Simulation summary

Q: What does DFT (LDA) give for rhombohedral C [R-3m]?
A: The volume is 9 Å³/atom.
Experiment gives C (Fd-3m) a volume of 5.67 Å³/atom (293 K, diffraction).

Q: What does PBEsol+D3(BJ) give for the (11-20) surface of trigonal GaAl2As2P [P3m1] (7.9 Å thick) (remark: doubtful: it includes the strain energy of another functional's geometry)?
A: The surface energy is 1.1 J/m².

Q: What does rVV10 give for the (001) surface of rock-salt ScC [Fm-3m] (4.6 Å film)?
A: The surface energy is 1.5 J/m².

Q: What does DFT-r2SCAN give for CsKTl2O2 [P-1]?
A: The average distance from Cs to its 3 nearest neighbors is 2.959 Å.

Q: What does DFT-PBE give for Hg3S2Te [P3m1]?
A: The volume is 30 Å³/atom.

Q: What does HSE06@PBE give for the (001) surface of SC16 AlAs (3.5 Å thick)?
A: The electron affinity χ is 3.4 eV.
When AlAs (F-43m) is measured, the electron affinity is 3.5 eV (approximate value).

Task: estimate the SevenNet-l3i5+D3(BJ) (machine-learned potential) result for the neutral V_B defect (site 5 of 5) in monoclinic AlB5N3P3 [Cm] (36-atom cell, chemical potentials of the pure elements) (remark: doubtful: it relaxed to a cell whose proportions differ from the given one's by over 8%).
Answer: energy of formation 1.0 eV

Task: estimate the DFT-PBEsol result for a two-dimensional structure of ordered Zr0.5Ti1.5Te2P.
Answer: a 3.631 Å, unit cell dimension b 6.295 Å and thickness t measured between outermost atomic centres 6.418 Å

Task: estimate the HSE06@PBE result for the As_C defect in monoclinic BaNCSCl [P21/m] (doped with 12.5% arsenic).
Answer: calculated occupied-unoccupied gap 1.903 eV, net spin magnetization integrated over the cell 1 Bohr magnetons and highest spin magnetic moment among all atomic sites 0.194 Bohr magnetons

Task: estimate the PBE+D3(BJ) result for the neutral V_S defect in tetragonal ZnIn2S4 [I41/amd] (28-atom cell, chemical potentials of the pure elements) (remark: doubtful: it includes the strain energy of another functional's geometry).
Answer: energy of formation 2.7 eV

Task: estimate the DFT-PBEsol result for the (001) surface of orthorhombic PtSi (8.9 Å thick).
Answer: surface energy 1.7 J/m²

Q: What does WC give for the neutral V_Hf defect in hexagonal Hf2S [P63/mmc] (24-atom simulation cell, S-rich chemical potentials) (remark: doubtful: it includes the strain energy of another functional's geometry)?
A: The energy of formation is 1.6 eV.

Q: What does DFT-HSE06 give for the Se_Br defect in a sheet of LiO4Br (sublattice concentration 1/4)?
A: The IP is 9.5 eV.

Task: estimate the DFT-PBE result for the Fe_Mo defect in orthorhombic TaMo [Cmmm] (doped with 12.5% iron).
Answer: a 3.220 Å, unit cell dimension b 4.642 Å, length of lattice vector c 4.453 Å, average bond length at the dopant site (8 nearest neighbors) 2.773 Å and relative change in volume per atom -1.621 %

Task: estimate the DFT-r2SCAN result for Cd2HgTe3 [Pm].
Answer: a 8.033 Å, unit cell dimension b 4.647 Å, length of lattice vector c 11.37 Å, density 6.327 g/cm3, nearest-neighbor distance averaged over all atoms 2.840 Å and ∠(a, c) of the conventional cell 90.05 degrees

Task: estimate the DFT-HSE06 result for the (100) surface of tetragonal Li4AgCl5 [I4/mmm] (7.5 Å thick).
Answer: calculated band gap 4.6 eV

Q: What does PET-OMAD-S (machine-learned potential) give for monoclinic GaAlS3 [C2/m]?
A: The lowest zone-center optical phonon frequency (negative if imaginary) is -48.93 1/cm.

Task: estimate the DFT-PBE result for the Ga_Ge defect in monoclinic PtPdGeSi [P21/m] (sublattice concentration 1/8).
Answer: near-Fermi-level density of states (DOS, window half-width ≈ 0.4 eV) 0.261 states/eV per atom

Task: estimate the DFT (LDA) result for the (0001) surface of hexagonal Gd2O3 [P-3m1] (17.3 Å film).
Answer: nearest-neighbor distance averaged over all atoms 2.281 Å, distance between the top and bottom atomic planes of the slab 15.61 Å and shortest interatomic distance 2.213 Å

Task: estimate the DFT-PBE result for MgSn2Pb2Se3Te2 [Cm].
Answer: enthalpy of formation -0.5 eV per atom

Task: estimate the HSE03 result for trigonal PbSn2C3 [P3m1].
Answer: calculated width of the largest electronic gap close to E_F 0.644 eV and calculated occupied-unoccupied gap 0.644 eV

Task: estimate the PBE+D3(BJ) result for a sheet of BiAsSeTe2 [R3m] (3 layers) (remark: doubtful).
Answer: electron affinity χ 4.6 eV

Q: What does RPBE give for the (11-20) surface of TiMoC [P3m1] (7.5 Å film)?
A: The WF is 3.4 eV.

Q: What does DFT-r2SCAN give for orthorhombic ordered Sc0.625Al0.25In0.125N [Cmm2] (remark: doubtful: it includes the strain energy of another functional's geometry)?
A: The energy of mixing ΔE_mix (reference states: Sc5Al3N8 and Sc5In3N8, both in space group Cmm2) is 36.16 meV per atom.

Q: What does DFT-r2SCAN give for the (110) surface of tetragonal TiAu4 [I4/m] (4.5 Å thick)?
A: The near-Fermi-level density of states (DOS, window half-width ≈ 0.2 eV) is 0.682 states/eV per atom.

Q: What does HSE06@PBE give for a two-dimensional structure of 1T-SnSSe (layer count 3) (remark: doubtful)?
A: The electron affinity χ is 4.8 eV.

Q: What does WC give for full-Heusler VFe2Sn (remark: not the ground state)?
A: The near-Fermi-level density of states (DOS, window half-width ≈ 0.4 eV) is 1.005 states/eV per atom, the spin polarization near the Fermi level is 45.22 % and the highest spin magnetic moment among all atomic sites is 0.571 Bohr magnetons.

Task: estimate the DFT-PBE result for monoclinic Ga3Al2BP6 [Cm].
Answer: static relative permittivity 12

Q: What does HSE03 give for MnTe [P-3m1]?
A: The highest spin magnetic moment among all atomic sites is 4.338 Bohr magnetons.
Measurements on MnTe (NiAs type, P63/mmc) find an ordered moment of 5 μB (for Mn).

Q: What does DFT-PBE give for the (11-20) surface of wurtzite InSb [P63mc] (9.4 Å thick)?
A: The electron affinity χ is 3.8 eV.
In the lab, InSb (cubic, F-43m) shows an electron affinity of 4.59 eV.

Task: estimate the rigid-ion Morse (force field) result for Sn3SiO8 [Immm].
Answer: volume 11 Å³/atom

Task: estimate the PBE0 result for rhombohedral LaSc2GaO6 [R3].
Answer: calculated band gap 7.0 eV